Calculated properties

## PbZnSSe (#186), at 1 GPa
TPSSh results
calculated band gap: 1.04 eV

## YB2 (#139)
HSE03 results
calculated band gap: 0.00 eV
lab value: YB2 (P6/mmm): band gap = 0 eV (metallic, no gap)

## SrLaPt2Ge6 (Amm2)
DFT-HSE06 results
calculated band gap: 0.00 eV

## FeTaO4 (#119)
DFT-HSE06 results
calculated band gap: 3.55 eV

## B2 RuSi, +3.38% shear strain between [110] and [001]
AM05 results
calculated band gap: 0.00 eV
lab value: unstrained RuSi (P213): band gap = 0.26 eV (electrical transport)

## Pd3Pt2AuIn6 (#71)
DFT-r2SCAN results
calculated band gap: 0.00 eV

## Y6Pd2Li3Ag (#107)
DFT (LDA) results
calculated band gap: 0.00 eV

## Rb2HgBi (#63)
SG4 results
calculated band gap: 0.00 eV

## β-Ge3N4 (P63/m)
B3LYP+SOC results
calculated band gap: 4.03 eV

## FeInAl2 (I4/mmm)
PBEsol+DMFT results
calculated band gap: 0.00 eV

## Na3PO4 (I-42m)
DFT-HSE06 results
calculated band gap: 5.64 eV

## ordered Sn0.25Ge0.75 (#166), +2% uniaxial strain along [11-20]
HSE12 results
calculated band gap: 0.00 eV

## Cs2PbBrCl2I (#44)
r2SCAN+rVV10 results
calculated band gap: 2.69 eV

## InGaBP3 (#186)
DFT-HSE06 results
calculated band gap: 0.70 eV

## Sn2Ge3SiN8 (#160), -1.5% uniaxial strain along [0001]
r2SCANh results
calculated band gap: 2.86 eV

## Sn2Ge2Se3Te (#6), +4.5% uniaxial strain along [010], other dimensions held
DFT-HSE06 results
calculated band gap: 1.09 eV

## Na2Te (#225)
DSH results
calculated band gap: 3.64 eV

## Cu2O (Cmcm)
DFT-r2SCAN results
calculated band gap: 0.72 eV
lab value: Cu2O (cubic, Pn-3m): band gap = 2.17 eV (298 K)

## zinc-blende CdTe (F-43m), +2% uniaxial strain along [001]
DFT-HSE06 results
calculated band gap: 1.47 eV
lab value: unstrained CdTe (F-43m): band gap = 1.5 eV (bulk)

## TaMo2SiC4 (#156)
TM results
calculated band gap: 0.00 eV

## RhCuAl2 (#47), on the lattice of AgCuAl2
GAM results
calculated band gap: 0.00 eV

## K4NiSb2S8 (#2)
GW (G₀W₀@r2SCAN) results
calculated band gap: 2.57 eV

## ordered In0.5Ga0.5Se (#156), at 0.5 GPa
PBEsol+D3(BJ) results
calculated band gap: 0.39 eV

## ordered Mg0.8Hg0.2O (#87)
DFT-HSE06 results
calculated band gap: 2.13 eV

## FrPtCl6 (R-3m)
DFT-PBEsol results
calculated band gap: 0.00 eV

## FePt3 (#139)
DFT-r2SCAN results
calculated band gap: 0.00 eV

## Pt3Ni2 (#12), on the lattice of Rh3Ni2
DFT-HSE06 results
remark: doubtful: the cell isn't fully relaxed
calculated band gap: 0.00 eV

## Ga3PAsSb (Cm)
DFT-r2SCAN results
calculated band gap: 0.79 eV

## V3Zn (Cmmm)
DFT-PBEsol results
calculated band gap: 0.00 eV

## Sc3In3AlN7 (#160)
r2SCAN0 results
calculated band gap: 3.24 eV

## Zn3In2O6 (#160), +3% biaxial strain in the (0001) plane, other dimensions held
DFT-HSE06 results
calculated band gap: 2.16 eV
lab value: unstrained Zn3In2O6 (lamellar, wurtzite-type ZnO slabs interspersed with InO3 lamella, R-3m): band gap = 2.6 eV

## ordered CdS0.8Te0.2 (#119)
DFT-HSE06 results
calculated band gap: 1.32 eV
lab value: CdS0.8Te0.2 (alloy): optical gap = 2.0 eV (film, direct allowed transition, Tauc plot)